First-principles data

Task: estimate the DFT-HSE06 result for Zn₂Ga₂S₅ (space group #5).
Answer: calculated electronic band gap 3.38 eV

Task: estimate the DFT code (rVV10) result for the system CH₂Cl₂.
Answer: lattice energy of the crystal (UL) 53.8 kJ/mol and D_calc 1.85 g cm⁻³

Task: estimate the a hybrid's calculation of manganese's light (HSE06 ΔSCF on r2SCAN+U's structure, scaled to measurement) result for Cs₃CdCl₅ (space group #140).
Answer: Mn²⁺ photoluminescence (PL) energy 2.26 eV

Q: What does DFT-PBE give for the (110) surface of LaAu (space group Fm-3m)?
A: The work function Φ is 3.16 eV.

Task: estimate the r2SCAN+rVV10 result for PbSb2O6 (space group P-31m).
Answer: electron effective mass 0.44 m_0

Q: What does DFT-r2SCAN give for LaYAl₂O₆ (space group #26)?
A: The separation between the STH level and the top of the valence band is 1.69 eV and the stabilisation energy of the self-trapped hole relative to the delocalised hole is 0.51 eV.

Task: estimate the DFT-r2SCAN result for interstitial hydrogen in Pr₂Rh₃Ge₅ (space group #72) (remark: 4f moments left out).
Answer: interstitial hydrogen binding energy -0.30 eV, partial atomic volume of a single added H atom 3.6 Å^3 and M_tot(host cell + one H atom) − M_tot(host cell) 0.01 Bohr magnetons

Task: estimate the r2SCAN+D4 result for CuXeI (space group #129).
Answer: D_calc 4.82 g cm⁻³ and decomposition energy (negative if stable) 34 meV atom⁻¹

Task: estimate the DFT-r2SCAN result for a ScZnPO(101̄4) slab (space group #166).
Answer: ionization energy calculated with the slab's functional 4.64 eV and electron affinity (EA) from the exchange-correlation functional used for the slab 3.85 eV

Q: What does r2SCAN give for As-doped (10^17 cm⁻³) ZnTe alloyed with 35% CdTe and grown at 900 °C with an anion share of 0 (remark: in holes, at the solubility limit)?
A: The log10 doping limit (cm⁻³) is 20.10.

Q: What does DFT-r2SCAN give for Na₂Pb₂S₃ (space group #199)?
A: The D_calc is 5.33 g cm⁻³ and the cohesive energy Ec is 3.29 eV/atom.

Task: estimate the DFT-r2SCAN result for TiPd₂ (space group #139).
Answer: D_calc 9.48 g cm⁻³, decomposition energy (negative if stable) -6 meV atom⁻¹, cohesive energy Ec 4.94 eV/atom and D(EF) 0.65 per eV per atom

Task: estimate the DFT-r2SCAN result for Ni₂Ga (space group #12).
Answer: D_calc 9.12 g cm⁻³, decomposition energy (negative if stable) 7 meV atom⁻¹, cohesive energy Ec 4.37 eV/atom and D(EF) 0.45 per eV per atom

Q: What does r2SCAN+rVV10 give for zinc sulphide (ZnS) (space group #136)?
A: The calculated lowest direct bandgap is 2.84 eV.
Experiment gives ZnS (zinc blende, F-43m) a band gap of 3.68 eV (direct, bulk).

Q: What does DFT-r2SCAN give for SrPdO₂ (space group #123)?
A: The formation energy from the elements is -1.81 eV/atom.

Q: What does effective-mass theory with HSE06 parameters and dopant level give for GaP with 2×10¹⁶ cm⁻³ Mg at +0.6% strain?
A: The binding energy (BE) is 43.5 meV.